compound	space group	case	method	remark	computed E_gap [eV]	experiment
HZO (HfZrO₄)	P2₁/c	-	HSE06	-	5.37	-
HgCd₄Te₅	R3m	-	HSE06+D3	-	1.13	HgCd4Te5 (alloy, F-43m): band gap 1.05 eV (300 K, optical transmission)
TbMg₄O(BO₃)₃	Cm	-	PBE0	4f levels left out	6.59	-
Zn₄P₆ON₁₂	I4̄3m	-	HSE06	-	4.67	-
C₄O₂S₄	P2₁/c	start: r²SCAN	GW (G0W0@r²SCAN)	-	4.55	-
Fe3Sb2O4Br4	Cmce	-	HSE06	-	2.69	-
Li₅YS₄	Immm	-	r²SCAN	-	2.82	-
Li₂Mg₃Si₂	R3m	-	HSE06	-	0.38	-
PbGeF₆	R3̄	-	PBE0	-	7.48	-
ilmenite-type ZnSnO3	R-3	-	G0W0 with spin-orbit coupling	-	3.74	optical gap 3.7 eV (at an unstated temperature, by optical absorption)
FeZrSbO₆	P312	-	HSE06	-	3.64	-
Sr₄Al₆O₁₂Se	I4̄3m	start: r²SCAN	GW (G0W0@r²SCAN)	-	5.42	-
antiperovskite Mg3AsN	Pm-3m	-	HSE06	-	2.31	-
PbZn₁₆Ge₈Si₇N₃₂	P1	-	r²SCANh	-	3.33	-
pyrochlore calcium pyroniobate	-	-	HSE06	-	3.05	Ca2Nb2O7 (phase not stated): band gap 4.3 eV (powder)
La2AlSb4	P-4m2	-	r²SCAN+rVV10	-	0.00	-